DFT results

Within r²SCAN+D3(BJ), ordered AlSe0.75S0.25 in P3m1 is found to have a volume of 24.1 Å³/atom.
beta-Si3N4 (pressure: 2.5 GPa) was studied in DFT (PBEsol), where its volume equals 10.4 Å³/atom. When Si3N4 (P63/m) at ambient pressure is measured, the volume is 10.39 Å³/atom (150 K, diffraction).
Within MACE-MPA-0 (machine-learned potential), V in Im-3m is found to have a volume of 13.2 Å³/atom. Measurements on it find a volume of 13.86 Å³/atom (diffraction).
ordered Y3In0.5Al0.5N4 in C2/m (uniaxial strain ε = -0.75% along [100]) was studied in PET-OMAD-S (machine-learned potential), where its volume equals 13.2 Å³/atom.
MoW3 in Ama2 was studied in optB88-vdW, where its volume equals 16.3 Å³/atom.
LuPb2AsO6 in P4/mmm was studied in r2SCAN meta-GGA, where its volume equals 13.5 Å³/atom.
Within DFT (PBEsol), CsLi2Sb in Fm-3m is found to have a volume of 27.4 Å³/atom.
ordered Mg0.25Zn0.75S0.5Se0.5 in P3m1 (pressure: 2 GPa) was studied in DFT (PBEsol), where its volume equals 21.0 Å³/atom.